First-principles data

## UPtGa₅ [P4/mmm]
WC results
remark: doubtful
maximum site-projected spin moment: 0.730 μ_B
experiment: ordered moment = 0.24 μB (for U, neutron diffraction)

## Rb₂PuO₂Cl₄ [C2/m], +1.6% (001) biaxial strain
r²SCANh results
maximum site-projected spin moment: 2.262 μ_B

## CsYMnCl₆ [P-31m]
PBEsol+SOC results
maximum site-projected spin moment: 4.438 μ_B
max. abs. orbital moment on a single atom: 0.002 μ_B

## Ag₂FeCuP₂O₈ [P-4]
revPBE0 results
remark: doubtful: it relaxed to a cell whose proportions differ from the given one's by over 8%
maximum site-projected spin moment: 3.555 μ_B

## Sc3RuCo2Ga3 [P-62m]
r2SCAN meta-GGA results
remark: doubtful
maximum site-projected spin moment: 1.042 μ_B

## NaPuCO₅ [P6₃/mmc], +2.4% (11-20) biaxial strain
r2SCAN meta-GGA results
maximum site-projected spin moment: 2.420 μ_B
total energy per atom referenced to zero strain: 3.964 meV per atom
avg. in-plane stress (+ = tension): 1.966 GPa

## Rb₂MgMnF₆ [Fm-3m], FM ordering
TPSSh results
maximum site-projected spin moment: 4.637 μ_B

## MnGe₄Te₅ [I4]
HSE06 hybrid DFT results
remark: not the ground state
maximum site-projected spin moment: 4.445 μ_B

## Cd₂WVN₄ [P-6m2], lattice parameters set to Cd₂WMoN₄ values
HSE06 hybrid DFT results
maximum site-projected spin moment: 1.158 μ_B

## Au2Co2TeO6 [C2/m], +4.5% biaxial strain in the (010) plane
r2SCAN meta-GGA results
maximum site-projected spin moment: 2.672 μ_B
avg. in-plane stress (+ = tension): 8.679 GPa

## BaNaNiF₆ [C2]
HSE06 hybrid DFT results
maximum site-projected spin moment: 0.857 μ_B

## PuF₃ [P6₃/mmc]
HSE06 hybrid DFT results
maximum site-projected spin moment: 4.979 μ_B